Calculated properties

cubic Fe₁₅Pd [Pm-3m, #221], neutral vacancy on the Fe sublattice (site 4 of 4), 32 atoms/cell by DFT (PBEsol) -> electronic density of states near the Fermi level (within about 0.4 eV) 1.032 states/eV per atom, spin polarization ratio near the Fermi energy 9.50 %, total magnetic moment per cell 67.36 μB, maximum atom-resolved spin moment 2.497 μB
orthorhombic Mo₄N₃ [Imm2, #44] by DFT (PBEsol) -> electronic density of states near the Fermi level (within about 0.4 eV) 0.443 states/eV per atom, G_Hill 194.5 GPa, E_Hill 495.1 GPa, polycrystalline Poisson's ratio ν (Hill average) 0.273
trigonal In₈N₅As₃ [P3m1, #156], Pb at the In position (site 2 of 8), 1 out of 24 by OFR2 -> electronic density of states near the Fermi level (within about 0.4 eV) 0.140 states/eV per atom
monoclinic Mo₂Ru₃Si₃Ge₂ [P2/m, #10] by DFT (PBEsol) -> electronic density of states near the Fermi level (within about 0.4 eV) 0.630 states/eV per atom
CuMoO₄-III [P-1, #2], Ti at the Cu position, 1 out of 4 by DFT (PBEsol) (remark: not the ground state) -> electronic density of states near the Fermi level (within about 0.4 eV) 0.297 states/eV per atom, spin polarization ratio near the Fermi energy -44.68 %, total magnetic moment per cell 1 μB, maximum atom-resolved spin moment 0.274 μB
Mg3ScZr2 [C2/m], neutral Mg vacancy (next to 8 Mg, 2 Sc and 2 Zr), 36-atom cell by HSE06 hybrid DFT -> electronic density of states near the Fermi level (within about 0.4 eV) 0.750 states/eV per atom
tetragonal Ca₂Pt₇GaSi₃ [I-4m2, #119], Bi at the Si position (5-fold site), 1 out of 6 by optB88-vdW -> electronic density of states near the Fermi level (within about 0.4 eV) 0.339 states/eV per atom
CuBi, nanosheet by r2SCAN meta-GGA -> electronic density of states near the Fermi level (within about 0.4 eV) 0.312 states/eV per atom
tetragonal ScHf₂Pt₂ [P4/mbm, #127] by SG4 -> electronic density of states near the Fermi level (within about 0.4 eV) 0.911 states/eV per atom
hexagonal Co₃N [P6₃22, #182], H at the N position, 1 out of 6 by WC -> electronic density of states near the Fermi level (within about 0.4 eV) 1.196 states/eV per atom, spin polarization ratio near the Fermi energy -47.08 %, total magnetic moment per cell 17.73 μB, maximum atom-resolved spin moment 1.347 μB
Heusler TiCo₂Al [Fm-3m, #225], Ta at the Co position, dopant: Ta, 12.5% by MVS -> electronic density of states near the Fermi level (within about 0.4 eV) 0.508 states/eV per atom, spin polarization ratio near the Fermi energy 15.76 %, maximum atom-resolved spin moment 1.064 μB
orthorhombic FeB [Cmcm, #63] by DFT-LDA -> electronic density of states near the Fermi level (within about 0.4 eV) 0.855 states/eV per atom, spin polarization ratio near the Fermi energy -51.26 %, maximum atom-resolved spin moment 1.048 μB; vs lab value: FeB (Pnma): ordered moment = 1.1 μB (for Fe, 4 K, magnetisation)
monoclinic Hf₅AlSn₂ [C2/c, #15], neutral vacancy on the Sn sublattice, 32 atoms/cell by r2SCAN meta-GGA -> electronic density of states near the Fermi level (within about 0.4 eV) 0.818 states/eV per atom
monoclinic Hf₆ZrNbN₈ [Cm, #8], neutral Zr antisite on the Hf site (site 2 of 6), 48 atoms/cell by HSE06 hybrid DFT -> electronic density of states near the Fermi level (within about 0.4 eV) 0.274 states/eV per atom
triclinic Ti₆Cr₂C₃N₅ [P1, #1], neutral vacancy on the C sublattice (site 2 of 3), 32 atoms/cell by r2SCAN+rVV10 -> electronic density of states near the Fermi level (within about 0.4 eV) 0.314 states/eV per atom, spin polarization ratio near the Fermi energy -8.12 %, total magnetic moment per cell 8.757 μB, maximum atom-resolved spin moment 2.358 μB
Co6NiCu5 [Pm], Fe substituting for Co (site 3 of 6), 1 in 12 by DFT (PBEsol) -> electronic density of states near the Fermi level (within about 0.4 eV) 1.002 states/eV per atom, spin polarization ratio near the Fermi energy -62.88 %, total magnetic moment per cell 21.36 μB, maximum atom-resolved spin moment 2.548 μB